Simulation summary

Au8In2Bi (#2), +1.6% biaxial strain in the (100) plane by MACE-MPA-0 (machine-learned potential) (remark: doubtful) => V/N 20.9 A^3/atom
Ag2HgGeO4 (#5) by r²SCAN => V/N 14.8 A^3/atom
RuFeP2 (P21/m), -0.5% biaxial strain in the (001) plane by GGA-PBEsol => V/N 12.0 A^3/atom
Zn4P6N12S (#217), -1.5% uniaxial strain along [111] by GGA-PBEsol => V/N 11.8 A^3/atom
WRuCu (I4mm), +1% biaxial strain in the (110) plane by r²SCAN => V/N 14.0 A^3/atom
ScTaPt4Ga2 (#187), at 3 GPa by r²SCAN => V/N 16.4 A^3/atom
Ir3B2 (Imma) by MACE-MPA-0 (machine-learned potential) => V/N 11.8 A^3/atom
PbHgSeTe (P4mm) by GGA-PBEsol => V/N 28.3 A^3/atom
sulphur (#148), at 1.5 GPa by r2SCAN+D3(BJ) => V/N 21.2 A^3/atom [experimental value: S (R-3) at ambient pressure: volume = 23.56 Å³/atom (183 K, diffraction)]
Sc2Al2GaN5 (#166) by MS0 => V/N 9.8 A^3/atom
BaSrHg2Sb2 (P-3m1), at 6 GPa by PET-OMAD-S (machine-learned potential) => V/N 26.7 A^3/atom
fcc metallic rhodium by r²SCAN => V/N 13.7 A^3/atom [experimental value: volume = 13.75 Å³/atom (diffraction)]
Nb5CrMn4 (P4/mmm) by GGA-PBEsol => V/N 13.9 A^3/atom
Pb3ZrTi2O9 (#65), at 6 GPa by vdW-DF3-opt1 => V/N 12.5 A^3/atom
Tl4SiGeS10 (#1) by GGA-PBEsol => V/N 27.9 A^3/atom
TaW3Ni2 (#65) by optPBE-vdW => V/N 14.8 A^3/atom
Mg5Y (#123) by GGA-PBEsol => V/N 23.7 A^3/atom
AgYPo2 (#74) by r²SCAN => V/N 31.3 A^3/atom
C32H34N2O2S2 (P-1) by r2SCAN+D3(BJ) => V/N 9.0 A^3/atom [experimental value: volume = 9.44 Å³/atom (173 K, diffraction)]
Ba3Tl2O6 (#139) by LAK => V/N 19.1 A^3/atom
beta-lead(IV) oxide, +0.5% biaxial strain in the (110) plane by GGA-PBEsol => V/N 14.3 A^3/atom [experimental value: unstrained PbO2 (P42/mnm): volume = 13.87 Å³/atom (diffraction)]
WNi4Al3 (#139) by r²SCAN => V/N 12.3 A^3/atom
YSc2Al2N5 (C2/m), +0.5% biaxial strain in the (001) plane by r²SCAN => V/N 11.0 A^3/atom
CuCd2GaS4 (#121) by PET-MAD-S 1.6+D3(BJ) (machine-learned potential) => V/N 21.5 A^3/atom
Ti4IrAl5 (#123) by MACE-MPA-0 (machine-learned potential) => V/N 15.7 A^3/atom
MnCo4Al2Cd (#47) by GGA-PBEsol => V/N 12.0 A^3/atom
Ga7N5P2 (#119) by GFN1-xTB (tight binding) => V/N 15.6 A^3/atom
C20H10N4S2 (#2), at 2 GPa by rVV10 => V/N 10.0 A^3/atom
simple cubic elemental bismuth (#221) by DFT-LDA => V/N 32.8 A^3/atom [experimental value: Bi (R-3m): volume = 35.07 Å³/atom (78 K, diffraction)]
ordered PbS0.2Se0.8 (#12), +2% biaxial strain in the (001) plane by r²SCAN => V/N 29.6 A^3/atom
PdS2 (Pnnm) by GGA-PBEsol => V/N 17.1 A^3/atom [experimental value: PdS2 (Pbca): volume = 18.99 Å³/atom (diffraction)]
ScHSSe (Cmc21), +2% biaxial strain in the (010) plane by r2SCAN+rVV10 => V/N 22.2 A^3/atom